DFT results

## PtPrSi (I4_1md), H_{i} center
DFT (r2SCAN) results
remark: 4f moments left out
binding energy of a single interstitial H atom: 0.22 eV
V(host + one H atom) − V(host): 0.2 Å³
net cell magnetic moment change ΔM for one added H atom: 0.00 μ_B

## CuCaSrO2I2 (P4nc)
r2SCAN+U+rVV10 results
ionisation energy of a free-standing layer: 6.55 eV
vacuum-level shift from one side of a freestanding layer to the other: 0.14 eV
calculated ΔE_g (free-standing 1L − bulk): -0.04 eV
areal magnetization of an isolated monolayer: 0 μB per nm²
area-normalized exfoliation energy: 10.9 meV/Å^2

## AlLaSr2O5 (P2_1/c)
hybrid DFT (HSE06) results
calculated energy gap: 5.75 eV

## InNi6CaN2 (Fm-3m), (100)-oriented surface, spin-unpolarized
DFT (r2SCAN) results
surface energy γ: 1.07 J/m^2

## CaLi2O2 (P6_3/mmc)
r2SCAN+rVV10 results
atomic volume: 11.9 Å^3/atom

## In2Ti3N (R3m)
DFT (r2SCAN) results
remark: the magnetic order is undecided
maximum on-site magnetic moment: 0.59 μ_B
saturation magnetisation μ_0M_s: 0.00 T
abs(P(E_F)): 0.00 %
E(lowest non-FM order) − E(FM): -4 meV per magnetic atom

## Ga2Cu2Ca (I4/mmm), (103)-oriented surface
DFT (r2SCAN) results
surface energy γ: 0.90 J/m^2

## CuLiO2 (C2/c)
r2SCAN+U results
bulk modulus B_0: 84 GPa

## BN (P-62c)
hybrid DFT (HSE06) results
calculated min. direct gap: 5.43 eV
lab value: BN (hexagonal (h-BN), P63/mmc): smallest direct gap = 6.45 eV (film, doped, 300 K, photocurrent excitation spectroscopy)

## CaBi4Ti4O15 (Cmc21)
DFT (r2SCAN) results
formation energy: -2.54 eV atom⁻¹

## Ga5CoHf (P4/mmm)
DFT (r2SCAN) results
calculated energy gap: 0.00 eV

## costibite CoSbS
the study of doping limits (r2SCAN, against HSE06's band edges) results
p-type Fermi-level pinning energy above the valence-band maximum: -0.85 eV
CBM energy minus n-type Fermi-level pinning energy: -0.56 eV